Calculated properties

compound	symmetry	experiment	theory	remark	result
Cs2SnI6	Fm-3m	-	PBEsol+D3(BJ)	doubtful	elastic stiffness coefficient c44 16.02 GPa
yttrium sesquioxide	R3̄c	Y2O3 (Ia-3): transverse speed of sound 3.67 km/s (polycrystal, 99.99% dense, ultrasonic pulse-echo); Y2O3 (cubic, Ia-3): Poisson's ratio 0.3 (293 to 1273 K), longitudinal speed of sound 6.66 km/s (polycrystal, 298 K, resonance), Debye temperature 465 K (single crystal)	SevenNet-0 (machine-learned potential)	-	elastic stiffness coefficient c44 62.33 GPa; Poisson's ratio (Hill) 0.314; vL (polycrystal) 6.564 km/s; vt (polycrystal) 3.421 km/s; θD^el 462.5 K